At the TPSS level, Ba2CoZnO2S2 (space group #156) shows a total magnetic moment per atom of 0.38 μB per atom.

At the GGA-PBEsol level, Ni7Pb (space group #225) shows a total magnetic moment per atom of 0.31 μB per atom.

At the r2SCAN+rVV10 level, MnZnF4 (space group #30) (remark: not the ground state) shows a total magnetic moment per atom of 0.83 μB per atom.

According to WC, CaNiO2 (space group #123) has a total magnetic moment per atom of 0.00 μB per atom.

According to LDA, Sn3VS2Se6 (space group #156) has a total magnetic moment per atom of 0.10 μB per atom.

According to PBEsol+SOC, ErZrCo2 (space group P4/mmm) has a total magnetic moment per atom of 0.87 μB per atom.

According to LDA, Mg5MnS6 (space group #12) has a total magnetic moment per atom of 0.42 μB per atom.

At the MVS level, Sc2MnAgC (space group #123) shows a total magnetic moment per atom of 0.00 μB per atom.

At the PBEsol+SOC level, FeCuGa2 (space group #123) shows a total magnetic moment per atom of 0.36 μB per atom.

According to r²SCAN, URhAl (space group P-62m) (+2.25% uniaxial strain along [0001]) has a total magnetic moment per atom of 0.74 μB per atom. When unstrained URhAl (P-62m) is measured, the saturation moment per atom is 0.35 μB (single crystal, 2 K, SQUID magnetometry).

At the LDA level, CrNi6Sn (space group P4/mmm) (+2% uniaxial strain along [001], other dimensions held) shows a total magnetic moment per atom of 0.22 μB per atom.

According to BEEF-vdW, VSn4Se10 (space group P-3m1) has a total magnetic moment per atom of 0.08 μB per atom.

According to r²SCAN, MoAu8 (space group #139) has a total magnetic moment per atom of 0.36 μB per atom.

According to HSE, MnAg8Cu2 (space group #12) has a total magnetic moment per atom of 0.41 μB per atom.

At the GGA-PBEsol level, SrNiSb2O6 (space group #146) shows a total magnetic moment per atom of 0.20 μB per atom.

At the r²SCAN level, UAs (space group #194) shows a total magnetic moment per atom of 1.48 μB per atom.

According to GGA-PBEsol, PtFe4Ni3 (space group #5) (uniaxially strained by +4.5% along [100]) has a total magnetic moment per atom of 1.59 μB per atom.

According to GGA-PBEsol, Mn3Co4Pt (space group P-4m2) (remark: doubtful: a reported test of magnetic order or of stability may not show what is said of it) has a total magnetic moment per atom of 0.26 μB per atom.

According to r²SCAN, TiCr2AlC2 (space group #194) (shear strain of +1.12% between the [11-20] and [0001] directions) has a total magnetic moment per atom of 0.47 μB per atom.

According to rev-vdW-DF2, BaIrSiO6 (space group #149) (shear strain of +2.25% between the [0001] and [11-20] directions) has a total magnetic moment per atom of 0.17 μB per atom.

According to HSE, B2 CoFe (space group Pm-3m) (+1.6% uniaxial strain along [001], other dimensions held) has a total magnetic moment per atom of 2.48 μB per atom. As measured, unstrained CoFe (ordered CsCl type, Pm-3m) has a saturation moment per atom of 2.5 μB (298 K, atomically ordered, approximate value).

At the HSE level, Pt7Ni5 (space group #25) (+2% (010) biaxial strain) shows a total magnetic moment per atom of 0.61 μB per atom.

At the r²SCAN level, LuNi7O12 (space group Im-3) shows a total magnetic moment per atom of 0.34 μB per atom.

According to TPSS, Sc3Co2Al4 (space group #174) (FM state) has a total magnetic moment per atom of 0.08 μB per atom.

According to GGA-PBEsol, CrCo2Ge (space group #123) ((110) in-plane biaxial strain of +1.6%, no out-of-plane cell relaxation) has a total magnetic moment per atom of 1.00 μB per atom.

At the HSE level, pyrochlore Lu2V2O7 shows a total magnetic moment per atom of 0.18 μB per atom. Measurements on it find a net moment of 0.176 μB/atom (at 5 K, by magnetisation measurements, on a polycrystal).

At the AM05 level, Cr2NbVO8 (space group #10) shows a total magnetic moment per atom of 0.50 μB per atom.

According to MS0, Cr3AlN2 (space group #194) has a total magnetic moment per atom of 1.18 μB per atom.

At the PBEsol+SOC level, UCo6Ge6 (space group #191) (remark: doubtful) shows a total magnetic moment per atom of 0.00 μB per atom.

According to LDA (VWN), Mn3Ge (space group I4/mmm) has a total magnetic moment per atom of 0.20 μB per atom. Experiment gives it a saturation moment per atom of 0.23 μB (D0_22, 298 K, composition Mn3.4Ge).

At the HSE level, alpha-Fe2O3 (space group #167) (shear strain of +1.12% between the [11-20] and [0001] directions) shows a total magnetic moment per atom of 2.00 μB per atom. In experiments on unstrained Fe2O3 (α (hematite), R-3c), the saturation moment per atom is 0.002 μB (in a saturating field, along perpendicular to [111], weak ferromagnetic moment of canted antiferromagnet).

According to SOGGA, SnReMoS6 (space group #156) has a total magnetic moment per atom of 0.08 μB per atom.